B3LYP gives K2TlY2ScS6 (space group C2/m) a net magnetic moment μ of 0.00 μ_B/atom.
PBEsol predicts that Ti2GaC (space group #166) has a modulus of elasticity in shear of 104 GPa and a Young's modulus of 252 GPa.
r2SCAN gives the (0 0 1) surface of KIn2O3 (space group #139) a surface energy of 0.30 J/m2.
Eliashberg theory (on r2SCAN's linear response, with PBEsol's spin-orbit correction) predicts that AgIr3O8 (space group #65) (spin-orbit: if heavy) has a r2SCAN superconducting coherence length in the clean limit, including any spin-orbit correction of 37 nm, a r2SCAN Fermi-surface spread of the superconducting gap Δ_k, including any spin-orbit correction of 64 % and a λ⟨ω²⟩ (r2SCAN, with any SOC correction) of 911 meV².
r2SCAN gives CaNiCo2O6 (space group #8) a modulus of elasticity in shear of 67 GPa and a Young's modulus of 171 GPa.
r2SCAN gives Y3ScSi4O14 (space group #3) a modulus of elasticity in shear of 65 GPa and a Young's modulus of 171 GPa.
r2SCAN predicts that PbGeO4 (space group #88) has a ΔE_f of -1.33 eV per atom.
r2SCANh gives alpha-Bi2O3 (space group #14) a cell volume per atom of 16.7 Å³/atom. Experiment gives it a volume of 16.51 Å³/atom (diffraction).
r2SCAN gives Mg7BeSi16O40 (space group #3) (remark: without LO-TO splitting) a highest optical phonon frequency at Γ of 1223 cm⁻¹.
r2SCAN gives the (021) surface of Ta2Nb4PtAl (space group Pmmm) a surface energy of 2.56 J/m2.
r2SCAN gives the (011) surface of Gd5Y3O12 (space group I212121) a surface energy of 1.27 J/m2.
r2SCAN gives FeNi4Cu (space group C2/m) a calculated density of 9.03 g/cc, an energy above the convex hull of competing phases of 93 meV/atom, an E_coh of 4.51 eV per atom and a total density of states (TDOS) at E_F of 1.07 per eV per atom.
HSE06, on the structure from r2SCAN+U gives Na4Li2Fe3(PO4)4 (space group #2) a high-frequency dielectric constant of 2.73.
r2SCAN+rVV10 gives CaIr4Sn2Sb10 (space group #1) (temperature: 300) a κ_L along c at 300 K (r2SCAN-BTE) of 1.43 W/(m K).
DD-r2SCANH with spin-orbit coupling predicts that Li2MgTa2Nb2O8 (space group #6) has an excess of the smallest direct bandgap over the fundamental bandgap at the DD-r2SCANH level of 0.00 eV.
r2SCAN gives Ga5Al7O16 (space group #160) a compression modulus of 147 GPa.
r2SCAN predicts that Ag2PdO3 (space group #155) has a net magnetic moment μ of 0.00 μ_B/atom.
Boltzmann equation in r2SCAN+rVV10 predicts that Hg2Se5 (space group #5) (temperature: 300) has a κ_l,avg (300 K, phonon BTE, r2SCAN) of 0.68 W/(m K), a 300 K lattice thermal conductivity (LTC) in the lowest-κ direction from r2SCAN Boltzmann transport calculations of 0.62 W/(m K), a max/min LTC anisotropy at 300 K (DFT-r2SCAN + BTE) of 1.29, a mean fractional phonon linewidth at T = 300 K from r²SCAN Boltzmann transport calculations of 3.18 % and a wave-like tunneling fraction of the lattice thermal conductivity at 300 K from the Boltzmann transport equation with r2SCAN of 18.06 %.
derived from perturbation theory for the dielectric response (r2SCAN) gives NbV3O10 (space group #139) a refractive index for light polarised along the slowest principal axis of 2.80 and a largest principal value of Z*(V) of 9.24 e.
r2SCAN predicts that Ba3Pt4As4 (space group Immm) has a calculated density of 9.42 g/cc, an energy above the convex hull of competing phases of 55 meV/atom, an E_coh of 4.65 eV per atom and a total density of states (TDOS) at E_F of 0.36 per eV per atom.
r2SCAN+U gives K2Mn4FeAlO12 (space group C2/m) a calculated density of 3.45 g/cc and an energy above the convex hull of competing phases of 5 meV/atom.
r2SCAN gives MgAuSb (space group #120) a net magnetic moment μ of 0.00 μ_B/atom.
AMSET without the carriers' screening of phonons (r2SCAN's bands fitted to HSE06's, with spin-orbit coupling) predicts that ZnGaON (space group #26) has a relative contribution of polar optical phonons to electron scattering in the pure crystal at 600 K of 96 %, an n-type power factor anisotropy at 600 K (AMSET, best-axis peak over worst-axis value at the same doping) of 1.1, a maximum n-type power factor along the best axis at 600 K (AMSET) of 3.0 μW/(cm K²), an AMSET n-type conductivity at 600 K for n = 10¹⁹ cm⁻³ of 89 S/cm and a μ_n from AMSET at 600 K and 10¹⁹ electrons/cm³ of 56 cm²/Vs.
r2SCAN predicts that CoRh3O6 (space group #146) has a cell volume per atom of 10.0 Å³/atom.
r2SCAN predicts that GaVO4 (space group #152) has a calculated density of 3.30 g/cc, an energy above the convex hull of competing phases of 20 meV/atom and an E_coh of 5.46 eV per atom.
r2SCAN gives Pd7Se2 (space group #14) a net magnetic moment μ of 0.00 μ_B/atom.
r2SCAN predicts that RuO2H (space group P21) has a cell volume per atom of 8.2 Å³/atom.
r2SCAN+rVV10 gives Ag2HgZn2 (space group I4/mmm) a Drude plasma frequency for E ∥ a of 8.71 eV, a ħω_p,b of 8.71 eV, an ω_p,c of 8.10 eV and a highest Drude plasma frequency along any direction of 8.71 eV.
HSE06 gives BaS2O6 (space group #205) a net magnetic moment μ of 0.00 μ_B/atom.
r2SCAN gives Pb6ZrO8 (space group #14) a compression modulus of 25 GPa.
Boltzmann equation in PET-MAD, on a structure that the potential relaxed and DFT didn't predicts that HfZrCoIrSb2 (space group #156) (temperature: 300) has an average κ_L at 300 K (MLIP, BTE) of 8.20 W/(m K), a lattice thermal conductivity (LTC) along the highest-LTC direction, MLFF-based BTE, 300 K of 9.11 W/(m K), a Boltzmann-transport lattice thermal conductivity κ_l along the poorest-conducting direction at 300 K from a machine-learned force field of 6.39 W/(m K), a κ_ph anisotropy ratio (max/min, 300 K, MLFF + BTE) of 1.42, a MLIP-BTE average κ_lat at 300 K with no isotope scattering of 8.28 W/(m K) and a mean relative phonon linewidth at 300 K (BTE, machine-learning potential) of 0.50 %.
r2SCAN predicts that ThFeC (space group #131) has a cell volume per atom of 17.4 Å³/atom.